Computed values

Crystal & Symmetry & Case & Functional & Remark & Ionization energy [eV] & expt. \\
\hline
MgPbSSe & R3m & (112̄0) surface plane, film 8.1 angstroms in thickness & PBE0@PBE & - & 6.1 & - \\
Hf₄S₃Se₅ & - & sheet & DFT-LDA & - & 5.8 & - \\
Hf₂SSe₃ & Pm & sheet, 1L & PBE0@PBE & - & 6.5 & - \\
Cd₂HgMgSe₄ & Cm & (010) surface plane, film 4.3 angstroms in thickness & AM05 & - & 5.9 & - \\
BC8 silicon & - & (001) surface plane, 10.0-Å-thick slab passivated with hydrogen & HSE06 hybrid DFT & - & 4.6 & - \\
GeSe₂Sn & Pmc2₁ & sheet, 3-layer stack & HSE06@PBE & doubtful & 4.1 & - \\
indium monosulfide & P6̄m2 & sheet, 1L & r²SCAN+D3(BJ) & - & 6.7 & - \\
germanium monosulfide & R3m & (112̄0) surface plane, film 9.4 angstroms in thickness & DFT (PBE) & - & 5.0 & GeS (orthorhombic (GeS-type, Pnma)): ionisation energy = 5.7 eV (photoemission) \\
SSeSn₂ & Pmn2₁ & (100) surface plane, film 8.2 angstroms in thickness & r2SCAN meta-GGA & - & 5.3 & - \\
antimony trisulfide & C2/m & sheet, 2-layer stack & PBE+D3(BJ) & - & 5.8 & - \\
LaMg₂O₆Ta & R3̄ & (112̄0) surface plane, film 8.4 angstroms in thickness & RPBE & - & 5.2 & - \\
γ-NOTa & - & (001) surface plane, film 19.2 angstroms in thickness & DFT (PBE) & - & 6.1 & - \\
O₄SiW & I4₁md & (110) surface plane, film 6.5 angstroms in thickness & DFT (PBE) & - & 4.7 & - \\
Mg4CdS5 & I-4m2 & (100) surface, 4.0 Å film & DFT (PBEsol) & - & 6.3 & - \\
tin dioxide & P3₁21 & (0001) surface plane, film 10.4 angstroms in thickness & HSE06@PBE & - & 8.7 & SnO2 (P42/mnm): ionisation energy = 7.9 eV \\
wurtzite cadmium telluride & P6₃mc & (101̄0) surface plane, film 7.9 angstroms in thickness & MS2 & - & 5.4 & CdTe (phase not stated): ionisation energy = 5.78 eV (p-type, quoted as hole affinity) \\
AlGa₄P₅ & I4̄m2 & (100) surface plane, film 7.7 angstroms in thickness & PBE+D3(BJ) & - & 5.4 & - \\
InN₅Sc₂Y₂ & I4/mmm & (110) surface plane, film 9.5 angstroms in thickness & DFT (PBE) & - & 3.4 & - \\
α-cristobalite silica & - & (100) surface plane, film 5.0 angstroms in thickness & r2SCAN meta-GGA & - & 9.0 & SiO2 (amorphous): ionisation energy = 9.4 eV \\
Sb₂SnTe₄ & R3̄m & sheet, 1L & rev-vdW-DF2 & - & 5.1 & - \\
As₂GaIn & Cm & (010) surface plane, film 4.1 angstroms in thickness & DFT (PBEsol) & - & 5.2 & - \\
C2Si & P3m1 & (11-20) surface, 8.8 Å film & DFT (PBEsol) & - & 5.0 & - \\
GaAlP2 & R3m & (11-20) surface, 5.8 Å film & DFT (PBE) & - & 5.5 & - \\
GeO₄Sn & P2₁/c & (001) surface plane, film 5.1 angstroms in thickness & HSE06@PBE & - & 8.8 & - \\
Mg2AsCl & R3m & (11-20) surface, 8.7 Å film & HSE06 hybrid DFT & - & 5.7 & - \\
Hf2Pt2SeS7 & - & sheet & DFT (PBEsol) & doubtful & 6.0 & - \\
anti-CdCl2-type cesium oxide & - & (112̄0) surface plane, film 4.1 angstroms in thickness & DFT (PBEsol) & - & 2.1 & - \\
bismuth tellurochloride & P6₃mc & sheet, 1L & HSE06@PBE & doubtful & 7.2 & - \\
CdBr2 & - & Au substituting for Cd in a sheet, 1 in 12 & DFT (PBE) & - & 6.2 & - \\
Ge₂SSe & - & sheet & r2SCAN meta-GGA & - & 4.9 & - \\
SrCdGeTe4 & - & (100) film, about 13 Å thick (on the ordered crystal's own axes), with S for the outermost Te & DFT-LDA & - & 5.6 & - \\
hafnium titanate & P2₁ & (100) surface plane, film 9.9 angstroms in thickness & PBE+U & - & 7.2 & - \\